rhombohedral BN, +2% uniaxial strain parallel to [11-20] by rev-vdW-DF2 (remark: without LO-TO splitting) => highest phonon wavenumber at q = 0 (without LO–TO splitting) 1316 cm-1 [expt.: unstrained BN (rhombohedral, ABC stacking, R3m): highest zone-centre phonon = 1366 cm⁻¹ (powder, Raman spectroscopy)]
Sr2Cu (space group #140) by PBEsol => cell volume per atom 34 Å3/atom
La3YSb2Se2 (space group #6) by PET-OMat-S (machine-learned potential) => cell volume per atom 30 Å3/atom
KZrTe2 (space group #160) by PBEsol (remark: doubtful: it relaxed to a cell whose proportions differ from the given one's by over 8%) => cell volume per atom 30 Å3/atom
CsTlCu2Br3Cl (space group #1), (001) in-plane biaxial strain of +2.4%, no out-of-plane cell relaxation by r2SCAN+D4 => ⟨ε∞⟩ 3.269, static refractive index n(0) averaged over directions 1.808
NaCl-type InP by LDA => cell volume per atom 20 Å3/atom [expt.: InP (F-43m): volume = 25.27 Å³/atom (diffraction)]
Ca4SbAs (space group #123) by LDA => cell volume per atom 29 Å3/atom
GePTe3 (space group #148), ε_biax = -3% in the (0001) plane by LDA => ΔE vs. the undeformed cell 15.94 meV per atom, half-trace of the in-plane stress tensor (compression negative) -3.168 GPa
InGa2BAs4 (space group #160), (0001) in-plane biaxial strain of -2.4%, no out-of-plane cell relaxation by HISS (remark: doubtful) => calculated Eg (direct) 0.543 eV
CaTlSeBr (space group R3m) by rVV10 => min. optical phonon freq. at Γ (imag. as negative) 52.37 cm-1
Ta3In (space group #123) by rev-vdW-DF2 => min. optical phonon freq. at Γ (imag. as negative) 107.9 cm-1
Zn2ScNO2 (space group #36), in the Zn2GaNO2 lattice by MACE-MPA-0 (machine-learned potential) (remark: without LO-TO splitting) => highest phonon wavenumber at q = 0 (without LO–TO splitting) 620 cm-1
KSiH3 (space group #11) by LDA => Voigt–Reuss–Hill shear modulus 11.41 GPa, aggregate Young's modulus Y (VRH) 28.39 GPa, Poisson's ratio νH in the Hill approximation 0.244, polycrystalline P-wave velocity 4.489 km s⁻¹, S-wave velocity of the polycrystalline material 2.612 km s⁻¹
BaCdSn2Se4 (space group C2/m) by r2SCAN => cell volume per atom 29 Å3/atom
CsTcF6 (space group #225) by r2SCAN => min. optical phonon freq. at Γ (imag. as negative) -28.79 cm-1
kesterite Cu2ZnGeS4 (space group #82) by DD-PBE0+SOC => calculated Eg (direct) 1.672 eV [expt.: band gap = 2.25 eV (single crystal, spectroscopic ellipsometry at room temperature)]
In3GaAs3Bi (space group #160) by SG4 => cell volume per atom 29 Å3/atom
Sn2Ge4SiC (space group #42) by LDA => density of states within about 0.4 eV of the Fermi energy 0.060 states/eV per atom
Li2Pb2S3 (space group C2/m) by HSE06 => calculated band-gap energy 1.5 eV
TiNiGe (space group #62), ε_biax = -0.75% in the (001) plane by r2SCAN => a-axis lattice constant 6.181 Å, unit-cell parameter b 3.697 Å, lattice parameter c 7.132 Å, volumetric mass density 7.303 g cm⁻³, avg. NN distance rNN 2.428 Å, minimum distance from Ti to its nearest neighbors 2.590 Å [expt.: TiNiGe (Pnma): a = 6.244, b = 3.747, c = 7.147 Å (powder, experimental cell quoted from ICSD 53862, on the paper's own axes); unstrained TiNiGe (NiTiSi type, Pnma): density = 7.11 g/cm³ (293 K, X-ray density, X-ray diffraction)]
Ca2ZnO3 (space group #164) by RPA@r2SCAN => ΔHf -2.7 eV/atom
Ga3B2P3Sb2 (space group #160), ε_biax = +1% in the (0001) plane by SCAN+rVV10 => density of states within about 0.2 eV of the Fermi energy 0.100 states/eV per atom
Hg4Se3Te (space group #8) by Stillinger-Weber (force field) => Voigt–Reuss–Hill shear modulus 17.22 GPa, aggregate Young's modulus Y (VRH) 46.22 GPa, Poisson's ratio νH in the Hill approximation 0.342, polycrystalline P-wave velocity 2.953 km s⁻¹, S-wave velocity of the polycrystalline material 1.448 km s⁻¹, Debye temperature derived from elastic moduli 156.7 K
GaAl5PAs5 (space group #156) by HSEsol => calculated Eg (direct) 2.143 eV
GaAl5N5As (space group #8) by HSE06 => ΔHf -1.0 eV/atom
Ca4Au4As3P (space group Cm) by PET-OMat-S+D3(BJ) (machine-learned potential) => bulk modulus K 68 GPa
Cs4KCuO2Se (space group #123) by r2SCAN (remark: without LO-TO splitting) => highest phonon wavenumber at q = 0 (without LO–TO splitting) 618 cm-1
K3LuTa2O8 (space group #164) by r2SCAN => cell volume per atom 17 Å3/atom
LaMo2Ge2C (space group #123) by vdW-DF3-opt2 => density of states within about 0.2 eV of the Fermi energy 0.531 states/eV per atom
Ca4AsBiO (space group #107) by PBEsol => cell volume per atom 24 Å3/atom
ilmenite-type MgGeO3 (space group R-3), +1% uniaxial strain along [0001] by rigid-ion Morse (force field) => ΔE vs. the undeformed cell 0.839 meV per atom, uniaxial stress σ (positive in tension) 2.696 GPa
FrAgF5 (space group #12), ε_biax = +1% in the (010) plane by r2SCAN => cell volume per atom 19 Å3/atom